Calculated properties

compound  symmetry  case  method  remark  ionization energy [eV]  experimental value
AlCoO3  R-3  (0001) surface plane, d_slab = 8.6 Å  SCAN  -  8.02  -
ScRbO2  P63/mmc  (11-20) surface plane, d_slab = 8.2 Å  DFT (PBE)  -  2.87  -
FeS2  -  (001) film, about 8 Å thick, with Te for the outermost S  DFT (PBEsol)  -  4.46  -
cubic aluminum nitride  F-43m  (1 1 0) surface plane, d_slab = 7.8 Å  DFT (PBE)  -  5.47  AlN (P63mc): ionisation energy 9.5 eV (air-exposed epitaxial film, unchanged after sputter and anneal, synchrotron ARUPS)
ordered InSe0.5S0.5  P63mc  sheet, number of layers: 2  HSE06@PBE  doubtful  6.49  -
GeAsSe  Pnna  sheet, 2 layers  DFT (LDA)  -  5.79  -
α-SnO  P4/nmm  sheet, 3 layers  optB88-vdW  -  4.36  SnO (P4/nmm): ionisation energy 4.65 eV (film, p-type, measured in air, photoelectron spectroscopy in air)
Ag3PS4  Pmn21  (100) surface, 7.5 Å film  DFT (PBE)  -  5.73  -
3C-silicon carbide  -  (1 1 0) surface plane, 10.8 Å slab, dangling bonds saturated with H  WC  -  5.10  -
Sn2ZrS6  -  neutral tin-site vacancy in a sheet, 27-site supercell  DFT (PBEsol)  doubtful  6.14  -
In2Al3P5  Imm2  (100) surface, 4.0 Å film  DFT (PBEsol)  -  5.84  -
Sc3C2F  P-3m1  (11-20) surface plane, d_slab = 6.6 Å  DFT (PBEsol)  -  3.27  -
ordered Sn0.25Ge0.75  R3m  (11-20) surface plane, 8.5 Å slab, dangling bonds saturated with H  revPBE+D3(BJ)  -  4.45  -
YLaGeI2  R3m  sheet, 1-layer  PBE+D3(BJ)  doubtful  4.79  -
Zn2BaP2  I4/mmm  (1 0 1) surface plane, d_slab = 7.6 Å  optB88-vdW  -  4.86  Zn2BaP2 (I4/mmm): ionisation energy 4.9 eV (powder, photoelectron yield spectroscopy)
Zn2Hg2CdTe5  Imm2  (0 1 0) surface plane, d_slab = 4.5 Å  DFT (r2SCAN)  -  5.27  -
Cs2ClI  R-3m  (11-20) surface, 10.0 Å film  PW91  -  5.11  -
rock salt germanium telluride  -  (1 0 0) surface plane, d_slab = 18.0 Å  DFT (PBEsol)  -  4.33  -
lead(II) oxide (PbO)  P4/nmm  sheet, 1-layer  HSE06@PBE  -  5.38  -
ordered Sc0.8In0.2N  Immm  (0 1 0) surface plane, d_slab = 6.8 Å  hybrid DFT (HSE06)  -  4.33  -
potassium telluride (K2Te)  Fm-3m  (1 1 1) surface plane, d_slab = 14.3 Å  rSCAN  -  3.71  -
PbSiGe2  Pmn21  (100) surface, 8.4 Å film  DFT (LDA)  -  4.85  -
Bi2AuAgBa2  P-6m2  (11-20) surface plane, d_slab = 10.0 Å  DFT (PBE)  -  3.55  -
LuScO3  C2/m  (0 0 1) surface plane, d_slab = 17.6 Å  PW91  -  6.15  -